Simulation summary

Crystal; Space group; Case; expt.; Theory; Computed smallest direct gap [eV]
w-InN; -; -; band gap 0.7 eV (wurtzite, 298 K, approximate); PBE0; 1.354
Cu3VO4; I-42m; at 2 GPa; Cu3VO4 (I-42m): optical gap 1.17 eV (roughly, at an unstated temperature, by diffuse reflectance, on a powder); PBE; 0.275
Ge3Si3N8; C2; under biaxial strain of +2.25% in the (010) plane; -; GLLB-SC; 4.002
2H-ZnS; -; -1% strain applied along the [11-20] axis; unstrained ZnS (2H, P63mc): band gap 3.91 eV (2 K, gap at Gamma); HSE06@PBE; 3.434
Sr4ZrTi3O12; Pmmm; +1% biaxial strain in the (010) plane; -; PBEsol; 2.033
BaPbHf2O6 (barium lead hafnium oxide); P4/mmm; -; -; GW (G0W0@PBE); 4.378
Pb2HfTiO6; Fm-3m; -; -; LDA (VWN); 2.466
GeSn3S5Se3; Pm; under biaxial strain of -0.8% in the (001) plane; -; PBE0@PBE; 1.826
MgZnO2; I-42d; -0.5% biaxial strain in the (100) plane; MgZnO2 (alloy, P63mc): band gap 4.5 eV (film); HSE06@PBE; 3.787
HgZn3S3Te; Cm; uniaxial strain ∥ [001]: +1.5%, transverse dimensions constant; -; HSE06+D3(BJ)-ATM; 0.878
ScGe2SbTe5; P3m1; under biaxial strain of +2% in the (0001) plane; -; rev-vdW-DF2; 0.346
CuGaSSe; Cc; -; CuGaSSe (I-42d): optical gap 1.92 eV (absorption); HSE06; 1.671
alpha-Li3N; -; under biaxial strain of +0.5% in the (0001) plane; -; revPBE; 1.302
tetragonal PbTiO3; -; -; -; HSE06; 3.755
antifluorite Li2Te; Fm-3m; -; -; HSE06@PBE; 3.897
HfSn3S8 (hafnium tin sulfide); -; 2D sheet; -; GLLB-SC; 2.297
ZrTi3O8 (zirconium titanium oxide); Cmmm; under biaxial strain of -2.4% in the (010) plane; -; PBEsol; 2.113
Ba3GaPO7; P63mc; -; -; HSE06@PBE; 4.892
LuScZr2O7 (lutetium scandium zirconium oxide); Imma; -; -; r2SCAN0; 4.652
SnZnPCl; -; 2D sheet; -; HSE03; 0.859
MgZnHf2O6 (magnesium zinc hafnium oxide); R3; P = 6 GPa; -; HSE06@PBE; 6.612
Pb2BiTaO6 (lead bismuth tantalum oxide); Pmm2; -; -; r2SCANh; 2.547
In4AlSb5 (indium aluminum antimonide); Imm2; P = 1 GPa; -; PBEsol+D3(BJ); 0.301
CdI2-type HfS2; -; [1-100], [0001] shear strain component = +1.12%; -; PBE0; 3.499